1. CoFe3NiPt (space group No. 156): LDA (remark: doubtful) density of states within about 0.2 eV of the Fermi energy 1.040 states/eV per atom, near-E_F spin polarization -10.64 %
2. GaSe4V (space group No. 82): LDA (remark: doubtful: it includes the strain energy of another functional's geometry) ΔE_f -0.4 eV/atom
3. scheelite-type O4RbTc, (001) surface, 13.1 Å film: PBEsol ionization potential (IP) 7.5 eV
4. WC-type VN (space group P-6m2), C substituting for N, 5.56% C: SCAN (remark: doubtful) density of states within about 0.4 eV of the Fermi energy 0.236 states/eV per atom
5. W6C5 (space group C2/m), (110) surface, 4.4 Å film: r²SCAN density of states within about 0.2 eV of the Fermi energy 0.491 states/eV per atom
6. AgInSn (space group No. 156): PBEsol ΔE_f 0.0 eV/atom
7. ilmenite-type GeMnO3, substitutional indium on the germanium site, 1 in 8: PBEsol total magnetization of the cell 1 μB, maximum local spin moment 4.275 μB
8. epsilon-Cu3Sn (space group Pmmn), (100) surface, 6.4 Å film: r²SCAN (remark: doubtful: it includes the strain energy of another functional's geometry) surface energy σ 1.0 J/m^2
9. La3YAl4O12 (space group Im-3m): PBE (remark: doubtful: the cell and its end members may not have kept one structure) energy relative to the composition-weighted average of LaAlO3 and YAlO3 in their Pm-3m forms 3.205 meV/atom
10. HgP4 (space group P21/c): r²SCAN+rVV10 ΔE_f 0.0 eV/atom
11. GeO4Si (space group No. 65), neutral silicon-on-germanium antisite defect, under -2.25% of biaxial strain in the (001) plane ({001} on the underlying tetragonal axes), 24-atom cell, from the pure elements: MACE-MPA-0 (machine-learned potential) E_f -3.2 eV
12. alpha-cristobalite GeO2 (space group P41212), (100) surface, 10.0 Å film: PBEsol nearest-neighbor distance averaged over all atoms 1.754 Å, vertical distance between the film's topmost and bottommost nuclei 7.199 Å, smallest interatomic separation 1.738 Å
13. Pt2GeSi (space group P21/m), (010) surface, 5.5 Å film: r²SCAN (remark: doubtful: it includes the strain energy of another functional's geometry) surface energy σ 1.4 J/m^2
14. Ta3NbC4 (space group C2/m), (010) surface, 6.3 Å film: PBEsol electron work function 4.2 eV
15. AlGaN2 (space group No. 156), (11-20) surface, 4.7 Å film: PET-OMat-S (machine-learned potential) surface energy σ 2.0 J/m^2
16. PdPtSi2 (space group No. 31), (100) surface, 7.1 Å film: PET-OMat-S (machine-learned potential) surface energy σ 1.3 J/m^2
17. CrNbS4 (space group No. 187), neutral sulfur vacancy (next to 3 Cr), 24-atom cell, from the pure elements: optB88-vdW (remark: doubtful: it includes the strain energy of another functional's geometry) E_f 2.1 eV
18. CaGeSi (space group No. 160), (11-20) surface, 11.8 Å film: optB86b-vdW electron work function 3.3 eV
19. Ta (space group No. 223), (001) surface, 8.5 Å film: PBEsol density of states within about 0.2 eV of the Fermi energy 1.466 states/eV per atom
20. HfO4Ti (space group No. 4), (100) surface, 14.8 Å film: PBE ionization potential (IP) 7.3 eV
21. CuO, sheet: PBEsol density of states within about 0.4 eV of the Fermi energy 0.453 states/eV per atom
22. La2Co2O3Se2 (space group I4/mmm): r²SCAN (remark: not the ground state) density of states within about 0.2 eV of the Fermi energy 0.219 states/eV per atom, near-E_F spin polarization -95.91 %, maximum local spin moment 2.398 μB; vs experiment: ordered moment = 3.29 μB (for Co, neutron powder diffraction)
23. SeTeTi (space group No. 156), 2D sheet, 2 layers: PBE+D3(BJ) cleavage energy 0.6 J/m^2
24. PbSn (space group No. 166), substitutional silver on the lead site, 1 in 16: PBE (remark: doubtful: it includes the strain energy of another functional's geometry) substitution energy -0.1 eV
25. ScNbN2Br2 (space group Pmm2): HSE06 theoretical smallest direct gap 1.780 eV
26. rhombohedral perovskite CrLaO3: PBEsol lattice constant a 5.478 Å, c 13.12 Å; vs experiment: a = 5.53, c = 13.354 Å (diffraction)
27. GeS2Se2Sn (space group No. 12), 2D sheet, 2 layers: r²SCAN+D3(BJ) cleavage energy 0.3 J/m^2
28. HfS2Se2Ta (space group No. 6), 2D sheet, 2 layers: PBEsol density of states within about 0.2 eV of the Fermi energy 0.349 states/eV per atom
29. C3N4Ti7 (space group No. 160): MACE-MPA-0 (machine-learned potential) K_0 274 GPa
30. NiAs-type CrSb: LDA (remark: doubtful: a reported test of magnetic order or of stability may not show what is said of it) near-E_F spin polarization 28.90 %
31. InMg5 (space group No. 189), (10-10) surface, 19.2 Å film: PET-OMat-S (machine-learned potential) surface energy σ 0.7 J/m^2
32. CuAu-type BiNa, (101) surface, 14.1 Å film: PBE electron work function 3.4 eV